Simulation summary

At the r²SCAN level, ThMn2Si2 (space group I4/mmm) (spins 120° spiral) shows a density of states within about 0.4 eV of the Fermi energy of 0.470 states/eV per atom and a maximum local spin moment of 2.235 Bohr magnetons. When ThMn2Si2 (tetragonal, I4/mmm) is measured, the ordered moment is 1.75 μB (for Mn). At the B1WC level, AgGaTe2 (space group P-4m2) shows a calculated band-gap energy of 0.52 eV. When AgGaTe2 (I-42d) is measured, the band gap is 1.32 eV.